{"formula": "marcasite CoS₂", "xc": "r²SCAN", "formation enthalpy [eV per atom]": -0.46, "experiment": "CoS2 (cubic, Pa-3): formation enthalpy -153.1 kJ/mol, or -0.5289 eV/atom (298 K)"}
{"formula": "triclinic PtAg₄Se₃", "sg": "P1̄, triclinic", "xc": "r2SCAN+rVV10", "cell volume per atom [Å^3/atom]": 19.7}
{"formula": "3R-FeCuO₂", "xc": "HSE", "B (HSE06) [GPa]": 160, "G_HSE06 [GPa]": 52, "E (HSE06) [GPa]": 141, "experiment": "bulk modulus 156 GPa (3-layer polytype, powder, high-pressure XRD to 10 GPa)"}
{"formula": "PbZn2O4", "sg": "Imma", "case": "(121) surface", "xc": "r²SCAN", "surface energy γ [J/m²]": 1.04}
{"formula": "monoclinic TiBaP₂", "sg": "C2/c, monoclinic", "xc": "r²SCAN", "ρ_calc [g/cm^3]": 3.68, "signed distance to the hull of all other phases (positive above) [meV atom⁻¹]": 178, "cohesive energy Ec [eV per atom]": 4.48}
{"formula": "monoclinic Co₃Se₄", "sg": "P2₁/m, monoclinic", "xc": "r²SCAN", "formation enthalpy [eV per atom]": -0.19, "experiment": "Co0.75Se (alloy, γ): formation enthalpy -54.5 kJ/mol (298.15 K, recalculated from 700 K with estimated heat capacity, electrochemical cell EMF)"}
{"formula": "rhombohedral Ba₅C₂F₂", "sg": "R3̄m, rhombohedral", "xc": "r²SCAN", "cell volume per atom [Å^3/atom]": 36.9}
{"formula": "monoclinic Ni₂Sb₂Se₅", "sg": "Cm, monoclinic", "xc": "r2SCAN+rVV10", "magnetization M [μB per atom]": 0.00}